Within rev-vdW-DF2, ScOCl (Pmmn) is found to have a volume per atom of 18.6 Å^3/atom.
orthorhombic indium oxide hydroxide (InO(OH)) (Pmn21) was studied in r²SCAN, where its magnetic moment equals 0.00 μB per atom.
Within r2SCAN+rVV10, hexagonal Ba2H3IO3 (P-62m) is found to have a magnetic moment of 0.00 μB per atom.
Within HSE06, cubic indium monochloride (InCl) (Fm-3m) is found to have a calculated electronic band gap of 1.85 eV.
NdRe2B2 (Fddd) was studied in PET-OMat, Reuss's bound at 300 K (on a structure that the potential relaxed and DFT didn't), where its MLIP-predicted bulk modulus (Reuss average) at room temperature equals 165 GPa.
rock-salt scandium(III) nitride was studied in r2SCAN+rVV10, where its density equals 4.33 g cm⁻³ and its cohesive energy equals 6.75 eV atom⁻¹. Measurements on it find a density of 4.2 g/cm³ and a cohesive energy of 6.7 eV per atom (rock-salt).
Within LDA, hexagonal GaYZn (P-6m2) is found to have an E_form of -0.65 eV atom⁻¹.
Within r2SCAN+rVV10 with independent particles and HSE06's gap, triclinic CuIP4S3 (P-1) is found to have an ion-clamped dielectric constant within the independent-particle approximation (IPA) of 6.09, a V_d of 10.0, a spread in the absorption edge across light polarizations of 0.13 eV, a theoretical maximum solar cell efficiency for a film 500 nm thick of 5.4 % and an α at λ = 589 nm of 0.00 per μm.
Within an optimally tuned hybrid (PBE-based, with a spin-orbit correction), orthorhombic cesium molybdenyl iodate (CsMoO3(IO3)) (Pna21) is found to have an excess of the minimum direct energy gap over E_g as predicted by the optimally tuned hybrid of 0.00 eV.
Within r²SCAN, orthorhombic BiBrCaO2 (Cmcm) is found to have a volume per atom of 19.8 Å^3/atom.
Within r²SCAN, hexagonal InSr2 (P63/mmc) is found to have a maximum on-site magnetic moment of 0.17 μB, a saturation magnetic polarisation J_s of 0.08 T, an absolute spin polarisation at the Fermi level of 28 % and an energy of the lowest non-ferromagnetic order relative to the ferromagnetic state of 9 meV per magnetic atom.
Within r2SCAN+rVV10, rhombohedral CaI2Li2Te (R3m) is found to have an E_form of -1.52 eV atom⁻¹.
monoclinic bismuth orthoniobate (BiNbO4) (P21) was studied in r2SCAN+D3, where its volume per atom equals 13.7 Å^3/atom. When BiNbO4 (P-1) is measured, the volume is 13.55 Å³/atom (diffraction).
Within r²SCAN, hexagonal BIn3O6 (P63/m) is found to have an E_form of -1.96 eV atom⁻¹.
Within HSE06, Sr(SCN)2 (C2/m) is found to have a calculated minimum vertical gap between the valence and conduction bands of 4.55 eV.
Within the Bethe-Salpeter equation (on r2SCAN's bands), tetragonal Na4S4Ti (I-42m) is found to have a Bethe-Salpeter binding energy E_b of the first singlet exciton of 1.860 eV, a first bright exciton energy above S_1 of 250 meV, a total oscillator strength of the lowest bright exciton of 0.25 per nm³, an oscillator strength of the first bright exciton along its strongest polarization direction of 0.7 per nm³ and a singlet–triplet energy gap ΔE_ST of 175.6 meV.
Cs2LiYBr6 (Fm-3m) (gap: HSE06) was studied in the Bethe-Salpeter equation (on r2SCAN's bands), where its Bethe-Salpeter binding energy E_b of the first singlet exciton equals 1.280 eV, its first bright exciton energy above S_1 equals 389 meV, its total oscillator strength of the lowest bright exciton equals 3.45 per nm³, its oscillator strength of the first bright exciton along its strongest polarization direction equals 3.4 per nm³ and its singlet–triplet energy gap ΔE_ST equals 151.1 meV.
TlNbOI4 (C2) was studied in HSE06, where its calculated minimum vertical gap between the valence and conduction bands equals 1.26 eV.
monoclinic Nb3O10Pb2Tl (C2/m) was studied in r²SCAN, where its E_form equals -2.36 eV atom⁻¹.
Within PBEsol, quasi-harmonic to first order, VAl3B4 (R-3m) is found to have a direction-averaged linear CTE at room temperature from PBEsol of 11.7 ppm/K, an average linear thermal expansion coefficient from 300 to 1000 K calculated with PBEsol of 14.0 ppm/K and an average Grüneisen parameter at room temperature (PBEsol) of 1.83.
orthorhombic stannous chlorofluoride (SnClF) (Pnma) (gap: HSE06, wavelength: 532, thickness: 500) was studied in an independent-particle absorption spectrum with spin-orbit coupling (PBE, with HSE06's shift), where its Abbe number including spin–orbit coupling equals 20.0.
Within HSE06, Li2TiO3 (Imm2) (remark: without LO-TO splitting) is found to have an ω_max(Γ) of 653 cm-1.
monoclinic LiO7P2Sb (P21) was studied in DD-r2SCANH with spin-orbit coupling, where its calculated electronic band gap equals 7.24 eV.
Within r2SCAN+rVV10, cubic PtZr3 (Pm-3n) is found to have a magnetic moment of 0.00 μB per atom.